orthorhombic ZnTa2O6: calculated and measured properties

Band gap. Calculations give 3.53 eV with DFT (r2SCAN), 5.21 eV with G0W0 with spin-orbit coupling, 5.03 eV with GW (G0W0 from r2SCAN), 6.20 eV with DD-r2SCANH with spin-orbit coupling, 4.75 eV with hybrid DFT (HSE06) and 4.43 eV with r2SCANh. Experiment gives 4.36 eV.

Volume. Calculations give 11.32 Å³/atom with DFT (r2SCAN), 11.36 Å³/atom with hybrid DFT (HSE06) and 11.25 Å³/atom with r2SCANh. In the lab it is 11.32 Å³/atom (diffraction).

Static dielectric constant. Calculations give 38.5 with r2SCANh, 39.2 with hybrid DFT (HSE06) and 40.4 with DFT (r2SCAN). Experiment gives 38 (ceramic, 298 K) and 37.6 (ceramic, microwave frequency).